First-principles data

tetragonal MgB$_{2}$S$_{4}$ in I4/m by MACE-MPA-0 (machine-learned potential) => volume 17.6 Å³ per atom
SrMgHg2Al2 in C2/m by DFT (PBEsol) => volume 22.8 Å³ per atom
Ba4Sn11Ge in Imm2 by MACE-MPA-0 (machine-learned potential) => volume 31.9 Å³ per atom
InAs in P42/mnm by DFT (PBEsol) => volume 29.8 Å³ per atom; vs experiment: InAs (F-43m): volume = 27.79 Å³/atom (diffraction)
tetragonal Zr$_{4}$O$_{4}$TeS$_{3}$ in I4mm by r2SCAN+D3(BJ) => volume 16.7 Å³ per atom
monoclinic Ni$_{2}$Pd$_{2}$Pt$_{4}$Fe$_{2}$CoMn in Pm by DFT (PBEsol) => volume 13.2 Å³ per atom
tetragonal Ta-Mo-Mn-Ru compound Ta$_{2}$MoMnRu$_{2}$ in I4mm by r2SCAN meta-GGA => volume 14.9 Å³ per atom
TaTi2Nb12 in I4/m by HSE03 => volume 17.8 Å³ per atom
orthorhombic Hf-Zr-Tl-Ga compound HfZr$_{2}$Tl$_{6}$Ga$_{3}$ in Fmmm by PET-MAD-S 1.6 (machine-learned potential) => volume 21.7 Å³ per atom
alpha-V$_{2}$Cu$_{3}$O$_{8}$ in P$\bar{1}$ by r2SCAN meta-GGA => volume 12.0 Å³ per atom; vs experiment: volume = 11.98 Å³/atom (diffraction)
hexagonal Mg-Y-Ag compound MgYAg in P$\bar{6}$2m by PET-OMat-S (machine-learned potential) => volume 23.7 Å³ per atom; vs experiment: volume = 23.37 Å³/atom (diffraction)
tetragonal ScFeSi (scandium iron silicide) in P4/nmm by PET-OMat-S (machine-learned potential) => volume 15.7 Å³ per atom
monoclinic MgCd$_{2}$Te$_{3}$ (magnesium cadmium telluride) in Cc by HSE06 hybrid DFT => volume 34.8 Å³ per atom
TaNiGe in Pnma by DFT (PBEsol) => volume 13.8 Å³ per atom
trigonal TaCrN (tantalum chromium nitride) in P31m by r2SCAN meta-GGA => volume 11.5 Å³ per atom
orthorhombic W-Mo-Ru-Pt compound WMoRuPt in Pmmm by HISS => volume 14.5 Å³ per atom